Simulation summary

[r²SCAN] tetragonal TiFe₃Co₂N in P4/mmm: calculated band gap = 0.00 eV
[HSE] tetragonal TlPr₇V₄O₁₆(AsO₄)₄ in I4̄2m (remark: 4f levels left out): calculated band gap = 3.34 eV
[HSEsol] monoclinic Li₆AgPb₈Cl₂₄ in C2: calculated band gap = 1.33 eV
[HSEsol] tetragonal rubidium niobate in P4mm: calculated band gap = 3.10 eV
[HSE] monoclinic palladium(II) sulfate in C2/c: calculated band gap = 3.16 eV
[GW (G₀W₀@r2SCAN)] monoclinic AcAsS in P2₁/m, start: r²SCAN: calculated band gap = 1.09 eV
[HSE] cubic Ca₂Ir in Fd3̄m: calculated band gap = 0.00 eV
[HSEsol] tetragonal GdAg₈Hg₁₆Ga₇S₃₂ in P4̄2m: calculated band gap = 1.21 eV
[r²SCAN] monoclinic LiCa₃ErO₅ in P2₁ (remark: 4f levels left out): calculated band gap = 4.44 eV
[r2SCAN+U] monoclinic YFeGe₂O₇ in C2/m: calculated band gap = 3.06 eV
[HSE] tetragonal calcium molybdenum oxide in I4₁/amd: calculated band gap = 5.28 eV [measured: CaMoO4 (I41/a): band gap = 3.87 eV (powder, optical band gap)]
[G0W0 with spin-orbit coupling] tetragonal ZnBeO₂ in I4̄2d: calculated band gap = 5.45 eV
[r2SCAN+rVV10] tetragonal InAlP₂ in P4̄m2: calculated band gap = 1.85 eV [measured: Al0.5In0.5P (alloy, F-43m): smallest direct gap = 2.61 eV (film, 6e+17 carriers per cm³, p-type cladding layer in laser structure, photoreflectance)]
[HSE] alpha-silver orthovanadate: calculated band gap = 2.36 eV
[HSE] tetragonal CsCuMoTe₄ in I4̄: calculated band gap = 0.94 eV
[r2SCAN+rVV10] Pb2Mn5O12 in P-1: calculated band gap = 1.85 eV
[HSE] Li4GeSe4 in Pnma: calculated band gap = 2.57 eV
[HSE] tetragonal Ta₂Ga₅Al in P4̄m2: calculated band gap = 0.00 eV
[r2SCAN+U] monoclinic ZnV₃O₈ in C2/m: calculated band gap = 1.57 eV
[r2SCAN+rVV10] monoclinic W₃Se₁₀ in C2: calculated band gap = 1.45 eV
[r2SCAN+D4] triclinic arsenenic acid in P1̄: calculated band gap = 3.71 eV
[G0W0 with spin-orbit coupling] monoclinic TaSb₃O₈ in Pc: calculated band gap = 4.07 eV
[an optimally tuned hybrid with spin-orbit coupling] triclinic TlLu₇Ge₄O₂₀ in P1: calculated band gap = 4.69 eV
[DD-RSH-CAM with spin-orbit coupling] tetragonal copper(I) tetrathiophosphate in I4̄2m: calculated band gap = 2.46 eV